Benchmark for Gd2Hf2O7 (Fd-3m)

### Lattice thermal conductivity at 300 K
| source | value | notes |
|---|---|---|
| expt. | 1.8 W/(m K) | thermal conductivity, polycrystal, 295 K |
| Slack's formula on r2SCAN's elastic constants | 9.6 W/(m K) | calculated |

### Highest zone-center phonon (calculated without LO-TO splitting)
| source | value | notes |
|---|---|---|
| expt. | 767 cm⁻¹ | powder, Raman |
| r²SCAN | 790 cm⁻¹ | calculated |

### Melting point
| source | value | notes |
|---|---|---|
| expt. | 2440 °C, or 2713 K | pyrochlore, congruent |
| PET-OMat corrected by r2SCAN, by thermodynamic integration | 2460 K | calculated |

### Lattice constant a
| source | value | notes |
|---|---|---|
| expt. | 10.49 Å | pyrochlore, X-ray diffraction |
| expt. | 10.5 Å | ordered cubic pyrochlore, powder XRD |
| PBE+U | 10.6 Å | calculated |
| PBEsol | 10.48 Å | calculated |